Calculations on orthorhombic Sr4SbCl5 (space group Immm) with optB86b-vdW yield an effective mass of electrons of 0.37 m0.

Calculations on trigonal strontium bismuth selenide SrBi2Se6 (space group P-31m) with MACE-MPA-0 (machine-learned potential) yield a lowest ω_opt(Γ) (< 0 if imaginary) of -88.12 1/cm.

Calculations on hexagonal intermetallic Mg5Zn (space group P-6m2) with LAK yield an electronic density of states near the Fermi level (within about 0.2 eV) of 0.330 states/eV per atom.

With r2SCAN+D3(BJ), we obtain for orthorhombic vanadium titanium rhenium sulfide V2TiReS8 (space group Pmm2) a lowest ω_opt(Γ) (< 0 if imaginary) of 31.41 1/cm.

With PBEsol+DMFT, we obtain for orthorhombic NiO2F (space group C222_1) a long-time d-shell moment in the paramagnet (maximum over sites) of 1.093 μ_B, an instantaneous d-shell moment (maximum over sites) of 1.564 μ_B and a quasiparticle mass enhancement of 5.785.

With HSE06, we obtain for cubic manganese gallium germanide Mn2GaGe (space group Fm-3m) a lowest ω_opt(Γ) (< 0 if imaginary) of 109.8 1/cm.

Calculations on cubic intermetallic TiCo2Ga (space group Fm-3m) (+4.5% (001) biaxial strain) with WC yield an electronic density of states near the Fermi level (within about 0.2 eV) of 0.589 states/eV per atom, a mean carrier speed at the Fermi energy of 2.388 10⁵ m/s, a spin polarization ratio near the Fermi energy of 26.15 % and a maximum local spin moment of 0.525 μ_B.

With SevenNet-l3i5 (machine-learned potential), we obtain for monoclinic intermetallic Ba2MgIn3 (space group Cm) (-1.5% (001) biaxial strain) (remark: without LO-TO splitting) a highest-frequency Γ mode without LO–TO splitting of 189 1/cm.

Calculations on tetragonal palladium tetrachloride (PdCl4) (space group I4_1md) with r2SCAN yield an electronic density of states near the Fermi level (within about 0.2 eV) of 0.674 states/eV per atom.

With PET-OMAD-S (machine-learned potential), we obtain for trigonal intermetallic ScZn2 (space group P-3m1) a Voigt–Reuss–Hill shear modulus of 34.31 GPa, an E_Hill of 90.30 GPa, an elastic stiffness c11 of 135.1 GPa, an elastic stiffness c12 of 66.17 GPa, an elastic stiffness c13 of 42.76 GPa and an elastic stiffness c33 of 162.0 GPa.

Calculations on tetragonal intermetallic WRh4 (space group I4/mmm) with r2SCAN (remark: without LO-TO splitting) yield a highest-frequency Γ mode without LO–TO splitting of 237 1/cm.

With PBEsol, we obtain for La3Pb2Ga (space group P-3m1) a lowest ω_opt(Γ) (< 0 if imaginary) of 39.85 1/cm.

With r2SCAN+D3(BJ), we obtain for rhombohedral lithium hafnium iodide Li2HfI6 (space group R-3) (remark: without LO-TO splitting) a highest-frequency Γ mode without LO–TO splitting of 240 1/cm.

With PET-OMat-S (machine-learned potential), we obtain for Y2Hf2GeSi (space group P4mm) an E_f of -0.65 eV/atom.

Calculations on tetragonal PbB2Se4 (space group I422) with r2SCAN yield a volume of 22.4 Å^3/atom.

Calculations on tetragonal zirconium ruthenium silicide ZrRu4Si3 (space group P4/mmm) with HSE06 yield a calculated energy band gap of 0.00 eV.

With optB88-vdW, we obtain for B20 RuGe (remark: doubtful: the gap is so narrow that the bands may be crossed or inverted) a calculated energy band gap of 0.11 eV. Measurements on it find a band gap of 0.15 eV (B20 cubic, ceramic, electrical resistivity).

Calculations on tetragonal lithium peroxide (LiO) (space group P4_2/mnm) (-1% (001) biaxial strain) with HSE06 yield a calculated smallest valence-to-conduction band gap at the same k-point of 5.916 eV. In the lab, unstrained LiO (P63/mmc) shows an optical gap of 3.0 eV (powder, 295 K, UV/Vis diffuse reflectance).

Calculations on orthorhombic intermetallic WRh2Cu (space group Fmmm) with HSE06 yield a volume of 13.5 Å^3/atom.

Calculations on tetragonal lithium copper gallium selenide LiCuGa2Se4 (space group I-42m) with OFR2 yield a volume of 21.8 Å^3/atom.

With PBEsol, we obtain for monoclinic SiSe2O6 (space group P2_1/c) a total (electronic + ionic) dielectric constant of 8.0.

With HISS, we obtain for monoclinic lead zinc tin selenide Pb2ZnSnSe4 (space group P2/m) a volume of 25.9 Å^3/atom.

With HISS, we obtain for tetragonal bismuth oxyselenide (Bi2O2Se) (space group I4/mmm) (+3% (100) biaxial strain) a lowest ω_opt(Γ) (< 0 if imaginary) of -64.02 1/cm.

With rVV10, we obtain for monoclinic HfSnS2Se2 (space group Cm) (uniaxially strained by -4.5% along [001]) an electronic density of states near the Fermi level (within about 0.2 eV) of 0.204 states/eV per atom, a strain energy E_s of 11.22 meV atom⁻¹ and a longitudinal stress in uniaxial tension (+) or compression (−) of -3.258 GPa.

Calculations on triclinic ordered Ba1.5Sr0.5HfSe2S2 (space group P1) with PBEsol yield a volume of 30.8 Å^3/atom.

With SCAN+rVV10, we obtain for orthorhombic Cd2ZnSeSTe (space group Imm2) (remark: doubtful: it includes the strain energy of another functional's geometry) a ΔH_mix relative to Cd2ZnS2Te (I-4m2) and Cd2ZnSe2Te (I-4m2) of 3.526 meV atom⁻¹.

Calculations on Mg3Sn3S4Se2 (space group P3m1) with LDA yield an E_f of -0.96 eV/atom.

With SCAN+rVV10, we obtain for MgY3O (space group Pm-3m) (remark: doubtful) an electronic density of states near the Fermi level (within about 0.2 eV) of 0.470 states/eV per atom.

With rVV10, we obtain for monoclinic AgGaP2S6 (space group C2) an effective mass of electrons of 0.30 m0.

With LDA, we obtain for cubic calcium hafnium sulfide Ca6HfS8 (space group Fm-3m) an E_f of -2.22 eV/atom.

Calculations on cubic intermetallic Nb2TiMo (space group F-43m) with PBEsol yield a K_0 of 186 GPa.

With GLLB-SC, we obtain for tetragonal ordered Mg0.25Hg0.75S (space group P-4m2) an effective mass of electrons of 0.11 m0.